cubic MgBeC [F-43m, #216] was studied in PBE, where its E<sub>form</sub> equals 0.26 eV per atom.
tetragonal BeNi<sub>2</sub>OF<sub>4</sub> [I4<sub>1</sub>/amd, #141] was studied in r²SCAN+U, where its maximum spin polarization of the current over all directions equals 0.0 %, its largest altermagnetic band splitting equals 0.00 eV, its avg. altermagnetic splitting ΔE<sub>avg</sub> equals 0.000 eV and its energy of the lowest non-altermagnetic order relative to the lowest altermagnetic order equals -1.7 meV per magnetic atom.
When CsI (Pm-3m) is measured, the density is 4.5 g/cm³ (undoped). Within PBEsol, CsCl-type CsI [Pm-3m, #221] is found to have a theoretical density of 4.71 g/cm3.
cubic EuThRh<sub>2</sub>H<sub>6</sub> [Fm-3m, #225] was studied in r2SCAN, where its theoretical density equals 9.43 g/cm3, its signed distance to the hull of all other phases (positive above) equals 64 meV/atom, its cohesion energy equals 3.85 eV per atom and its density of states at the Fermi level equals 0.31 per eV per atom.
trigonal CsTl<sub>2</sub>Bi<sub>3</sub>Te<sub>6</sub> [P-3m1, #164] was studied in r²SCAN+rVV10, where its magnetic moment equals 0.00 Bohr magnetons per atom.
antiperovskite Co<sub>3</sub>InN was studied in r²SCAN+rVV10, where its E<sub>form</sub> equals -0.04 eV per atom.
the (10-13) hexagonal ZrPtP surface [P6<sub>3</sub>/mmc, #194] was studied in r2SCAN, where its surface energy σ equals 1.43 J/m^2.
Within r²SCAN+rVV10, rhombohedral KInSe<sub>2</sub> [R-3m, #166] is found to have a theoretical density of 4.82 g/cm3, a signed distance to the hull of all other phases (positive above) of 45 meV/atom and a cohesion energy of 3.31 eV per atom.
Within r²SCAN+U, ZnFe3O4 [P42/mmc] is found to have a calculated energy band gap of 1.02 eV.
Within r2SCAN, tetragonal SrGaN [P4/nmm, #129] is found to have a theoretical density of 5.08 g/cm3 and a density of states at the Fermi level of 0.17 per eV per atom.
Within HSE06, cubic La<sub>3</sub>Cu<sub>3</sub>As<sub>4</sub> [I-43d, #220] is found to have a calculated direct band gap of 0.93 eV.
rhombohedral BaLaNiRuO<sub>6</sub> [R3, #146] was studied in r2SCAN, where its E<sub>form</sub> equals -2.28 eV per atom.
orthorhombic CsBeAuS<sub>2</sub> [Cmme, #67] was studied in HSEsol, where its calculated direct band gap equals 1.88 eV, its calculated band gap including spin-orbit coupling equals 1.70 eV, its theoretical density equals 5.69 g/cm3 and its signed distance to the hull of all other phases (positive above) equals 19 meV/atom.
Within r2SCAN, cubic Sc<sub>2</sub>OsCd [Fm-3m, #225] is found to have a calculated energy band gap of 0.00 eV.
Within r2SCAN, orthorhombic ReFeAl<sub>4</sub> [F222, #22] is found to have a magnetic moment of 0.00 Bohr magnetons per atom.
CaClF [Pnma] was studied in PBE, where its magnetic moment equals 0.00 Bohr magnetons per atom.
LiSnCl3 [R3c] was studied in HSEsol, where its magnetic moment equals 0.00 Bohr magnetons per atom.
Within PBE, orthorhombic K<sub>2</sub>Be<sub>3</sub>Se<sub>4</sub> [C222, #21] is found to have a volume per atom of 22.0 Å^3/atom.
Within r²SCAN+rVV10, cubic RbAlO<sub>2</sub> [Fd-3m, #227] is found to have a theoretical density of 3.75 g/cm3, a signed distance to the hull of all other phases (positive above) of 27 meV/atom and a cohesion energy of 5.38 eV per atom.
Co2RuO4 [Imma] was studied in r2SCAN, where its volume per atom equals 10.0 Å^3/atom.
Within r2SCAN, tetragonal Ca<sub>2</sub>EuSbN [P4/mmm, #123] is found to have a G of 50 GPa and a Young's modulus E of 117 GPa.
tetragonal Mn2Sb [P4/nmm] (double counting: fixed, kelvin: 600) was studied in PBEsol+DMFT at 600 K with a fixed double counting, where its share of the density of states projected onto magnetic ions at the poorer gap edge in dynamical mean-field theory (0 if there is no gap or a wide band sets it) equals 0.0 %.
trigonal CaBeO<sub>2</sub> [P3<sub>1</sub>21, #152] was studied in AFQMC on cohesion (against r²SCAN), where its change in cohesive energy on going from DFT to auxiliary-field QMC equals -0.16 eV per atom.
Experiment gives Hg2GeSe4 (I-4) a band gap of 1.17 eV (powder, UV-vis diffuse reflectance). Within an optimally tuned hybrid with spin-orbit coupling, tetragonal Hg<sub>2</sub>GeSe<sub>4</sub> [I-4, #82] is found to have a calculated energy band gap of 1.31 eV.